First-principles data

When tetragonal BaPbGa2Al2Se8 (space group P422) is calculated with optB88-vdW, the calculated bandgap is 1.8 eV. When orthorhombic V-Fe compound V2Fe (space group Cmcm) is calculated with DFT (PBEsol), the volumetric mass density is 7.417 g/cc, the mean nearest-neighbour (NN) spacing is 2.450 Å, the lattice constant a is 2.858 Å, the b-axis lattice constant is 12.17 Å, the lattice constant c is 4.061 Å and the mean first-shell distance ⟨R⟩ for the V site is 2.630 Å. We ran hybrid DFT (HSE06) on monoclinic InAlGa3PAs4 (space group Cm) and found that its average nearest-neighbor distance around Al (CN = 4) is 2.438 Å and its average nearest-neighbor distance around Ga (CN = 4) is 2.456 Å. We ran SCAN+rVV10 on double perovskite Ba2ScTaO6 and found that its calculated Eg^dir is 3.607 eV. In the lab, it shows a band gap of 4.66 eV (powder, diffuse reflectance). When Ba2Au (space group P-3m1) is calculated with r²SCAN+SOC, the mean density of states in a window of roughly ±0.4 eV centred on EF is 0.851 states/eV per atom. When orthorhombic Ca2PdO4 (calcium palladium oxide) (space group Cmmm) is calculated with DFT (r2SCAN), the average volume per atom is 14 Å³/atom. When orthorhombic Sc-Ni-Cu compound Sc3NiCu2 (space group Cmmm) is calculated with DFT (PBEsol), the ΔHf is -0.3 eV atom⁻¹. When VPd2 (space group Immm) is calculated with DFT (r2SCAN) (remark: without LO-TO splitting), the highest phonon wavenumber at q = 0 (without LO–TO splitting) is 226 cm^-1. We ran HLE16 on Cd2PbS2Se (space group P1) and found that its CBM effective mass is 0.32 mₑ. We ran BLYP on tetragonal PbZn3O4 (lead zinc oxide) (space group P-4m2) and found that its average volume per atom is 15 Å³/atom. We ran rVV10 on HfZrS2Te2 (space group P-3m1) (+1% biaxial strain in the (0001) plane) and found that its lowest zone-center optical phonon frequency (negative if imaginary) is 25.23 cm^-1. We ran DFT (r2SCAN) on cubic Ge3P4 (space group P-43m) and found that its ΔHf is 0.0 eV atom⁻¹. When orthorhombic TiGe (titanium germanide) (space group Immm) is calculated with PET-MAD-S 1.6 (machine-learned potential) (remark: without LO-TO splitting), the highest phonon wavenumber at q = 0 (without LO–TO splitting) is 318 cm^-1. When orthorhombic BeCd4Se3Te2 (space group Imm2) (external pressure of 2 GPa) is calculated with PET-OMat-S (machine-learned potential), the average volume per atom is 28 Å³/atom. When trigonal BiGaSO6 (space group P312) is calculated with r²SCAN+D3(BJ), the average volume per atom is 11 Å³/atom. We ran PET-MAD-S 1.6+D3(BJ) (machine-learned potential) on monoclinic Sc4Se3STe2 (space group C2) (+2% (010) biaxial strain, out-of-plane dimension fixed) and found that its energy difference ΔE with respect to the unstrained lattice is 8.998 meV per atom and its mean in-plane stress (negative in compression) is 2.665 GPa. We ran hybrid DFT (HSE06) on rhombohedral Ba3Lu4O9 (barium lutetium oxide) (space group R32) and found that its ΔHf is -3.3 eV atom⁻¹. We ran DFT (r2SCAN) on monoclinic Mg6Ga3Si2Ge (space group C2) (biaxial ε∥ = -0.8%, (001) plane) and found that its mean density of states in a window of roughly ±0.4 eV centred on EF is 0.178 states/eV per atom, its energy difference ΔE with respect to the unstrained lattice is 1.117 meV per atom and its mean in-plane stress (negative in compression) is -1.209 GPa. We ran DFT (PBEsol) on rhombohedral InGa4As2Sb3 (space group R3m) and found that its average volume per atom is 27 Å³/atom. When ScIn2N3 (space group P-3m1) (-1.5% biaxial strain in the (0001) plane) is calculated with DFT (r2SCAN), the lattice constant a is 3.226 Å, the lattice constant c is 7.987 Å, the volumetric mass density is 7.304 g/cc, the mean nearest-neighbour (NN) spacing is 2.278 Å, the shortest bond length from Sc to its first coordination sphere is 2.247 Å and the d_max from Sc to its first coordination shell is 2.247 Å. When chalcopyrite ZnSiN2 is calculated with HSE06+BSE, the 589 nm refractive index with excitonic contributions included is 2.265. Measurements on ZnSiN2 (Pna21) find a refractive index of 2.205 (film, at 676.4 nm, along c, TE max guided mode, assumed to be n_z). When cubic Cd3HgS4 (cadmium mercury sulfide) (space group P-43m) is calculated with Stillinger-Weber (force field), the average volume per atom is 25 Å³/atom. When cubic Ti6GaSi (titanium gallium silicide) (space group Pm-3) is calculated with DFT-LDA, the ΔHf is -0.5 eV atom⁻¹. When tetragonal Y2TiInN (yttrium titanium indium nitride) (space group P4/mmm) (constrained to the Y2HfInN lattice) is calculated with DFT (r2SCAN), the net spin moment is 0.3 μB/atom.